DFT results

FeCoB$_2$ [Pmn2$_1$], -1% equibiaxial strain in (010) by revPBE → atomic volume 7.9 Å³/atom
CuGaPCl [I2$_1$2$_1$2$_1$] by PET-OMAD-S+D3(BJ) (machine-learned potential) → atomic volume 19.4 Å³/atom
rock-salt ScN [Fm-3m], -3% biaxial strain in the (001) plane by GGA-PBE → atomic volume 11.0 Å³/atom; vs experiment: unstrained ScN (Fm-3m): volume = 10.94 Å³/atom (diffraction)
PbSiGe2 [P3m1], at 3 GPa by GGA-PBEsol → atomic volume 25.6 Å³/atom
SnGeSi2O8 [Pm], +1.5% biaxial strain in the (001) plane by GGA-PBEsol → atomic volume 9.4 Å³/atom
Si$_4$Ge$_3$C [P$\bar{4}$3m], -1.5% equibiaxial strain in (001) by r²SCAN → atomic volume 17.7 Å³/atom
SrMgSi [P4/nmm] by WC → atomic volume 25.3 Å³/atom
ThPd$_2$H$_2$ [P6/mmm] by DFT-LDA → atomic volume 13.0 Å³/atom
Sr₄AuInN₂ [Amm2], +3.6% uniaxial strain parallel to [100] by GGA-PBE → atomic volume 25.8 Å³/atom
ScAl$_3$O$_6$ [Cm] by WC → atomic volume 10.3 Å³/atom
hexagonal ZnS, +2.4% [11$\bar{2}$0] uniaxial strain by GGA-PBEsol → atomic volume 19.4 Å³/atom; vs experiment: unstrained ZnS (P63mc): volume = 19.81 Å³/atom (diffraction)
PdPtGe2 [Pmn21] by GGA-PBEsol → atomic volume 16.0 Å³/atom